DFT results

Pt2Sc2O7 (Fd-3m)
functional: HSE
K_HSE06: 233 GPa
modulus of rigidity from HSE06: 125 GPa
HSE06 Young's modulus: 318 GPa

(110) LuScSb2 surface (P4/mmm)
functional: r2SCAN+rVV10
γ_surf: 0.76 J m-2

(10-12) NaLiTlMgSbSe4 surface (P6_3mc)
functional: r2SCAN+rVV10
γ_surf: 0.50 J m-2

Li2Si4O9 (P2_1/c)
functional: r²SCAN
Wulff-averaged surface energy: 0.60 J m-2
surface area fraction of the dominant form on the equilibrium crystal shape: 73 %
flatness of the crystal's equilibrium form: 5.12

Ca3Mg21Mn4O32 (Cmmm)
functional: r2SCAN+U
formation enthalpy: -2.83 eV/atom

Mn3FeNiBi2 (Ima2)
functional: r²SCAN
volume per atom: 18.7 Å^3/atom

Ni27Cu5Ge31B2 (Pm)
functional: r²SCAN
formation enthalpy: -0.15 eV/atom

(102) Pt11Ge6 surface (P-4m2)
functional: GGA-PBEsol
γ_surf: 1.25 J m-2

(0001) TaNb2AuC2S surface (P3m1)
functional: r²SCAN
adsorption energy of the undissociated H2O molecule with the r²SCAN meta-GGA: -0.27 eV

(0001) Cr3Ge2O7Cl3 surface (R3m)
functional: r2SCAN+U+rVV10
γ_surf: 0.11 J m-2

BaYAgS3 (Cmcm)
functional: r2SCAN+rVV10
bulk elastic modulus: 58 GPa

Ru7IrB16 (Pmm2)
functional: r²SCAN
calculated density: 8.23 g/cm3
ΔE vs. competing phases: 11 meV per atom
cohesive energy of the solid: 6.54 eV/atom
density of states at the Fermi energy: 0.24 per eV per atom

ThAl4C4 (I4/m)
functional: r²SCAN
ΔE vs. competing phases: -28 meV per atom

Ba2Pt2ZnIn (P-4m2)
functional: r²SCAN
calculated density: 8.77 g/cm3
cohesive energy of the solid: 3.92 eV/atom
density of states at the Fermi energy: 0.389 per eV per atom

ordered Hf0.5Zr0.5O2 (Pc), V_O
functional: r2SCAN, against HSE06's band edges
oxygen vacancy donor level below the conduction band minimum: 1.85 eV
acceptor ionisation energy (EA − EV): 4.96 eV
trap depth of the deepest defect level, relative to the nearest band edge: 2.04 eV

NaScPd2 (Fm-3m)
functional: r²SCAN
net magnetic moment μ: 0.00 Bohr magnetons per atom

zincospiroffite (Zn2Te3O8)
functional: a hybrid's calculation of manganese's light (HSE06 ΔSCF on r2SCAN+U's structure, scaled to measurement)
photon energy of Mn(II) emission: 1.66 eV

ScGeAsO6 (P312)
functional: r2SCAN+rVV10
modulus of rigidity (G): 112 GPa
elastic modulus (E): 283 GPa

Cs3K2Mg4F13 (I4/mmm)
functional: r2SCAN+rVV10
formation enthalpy: -3.52 eV/atom

(110) Nb3W2Si3C surface (C2/m)
functional: r2SCAN+rVV10
vacuum work function: 4.80 eV

Sr23SiO24 (Pm), V_Sr×
functional: r²SCAN
ΔM_tot per vacancy: 0.00 μB

La3Cr2N6 (I4/mmm), compare: mixture
functional: LDA against the same mixture relaxed again
LDA energy relative to the mixture of competing phases: -8 meV per atom

LiSiO(OH)3 (Pc)
functional: r2SCAN+D4
volume per atom: 8.6 Å^3/atom

ScSbO4 (I4_1md)
functional: r2SCAN+rVV10
modulus of rigidity (G): 95 GPa
elastic modulus (E): 245 GPa

V2SiO4 (Fd-3m)
functional: r²SCAN
volume per atom: 9.9 Å^3/atom

ZnRh2Se4 (Fd-3m)
functional: the study of doping limits (r2SCAN, against HSE06's band edges)
p-type doping limit above the VBM: 0.10 eV
n-type dopability limit below the conduction-band minimum (CBM): 0.16 eV

TcSi15N32 (R-3)
functional: harmonic phonons (r2SCAN, with PBEsol+U's Born charges)
r2SCAN-calculated lowest optical vibrational frequency at Γ (minus sign for imaginary modes): 223 cm⁻¹
highest Γ-point phonon frequency without LO-TO splitting (r2SCAN): 1009 cm⁻¹
lowest r2SCAN vibrational frequency among modes that double the unit cell (negative for an imaginary mode): 185 cm⁻¹
max. imag. phonon freq. (r2SCAN, listed as negative, 0 if none): 0 cm⁻¹
highest r2SCAN phonon frequency: 1010 cm⁻¹
r2SCAN phonon frequency averaged over all modes: 647 cm⁻¹

TeSO5 (P-1)
functional: r2SCAN+rVV10
formation enthalpy: -1.26 eV/atom

(100) Gd3NTe3 surface (P2_1/c)
functional: r2SCAN+rVV10
γ_surf: 0.78 J m-2

Nb6RhGa (Pm-3)
functional: r²SCAN
modulus of rigidity (G): 83 GPa
elastic modulus (E): 219 GPa

CaCu2SiS4 (I-42m)
functional: HSE
calculated energy band gap: 3.11 eV

Be2SiC2 (P4_2/nmc)
functional: GW (G₀W₀@r2SCAN)
calculated energy band gap: 1.96 eV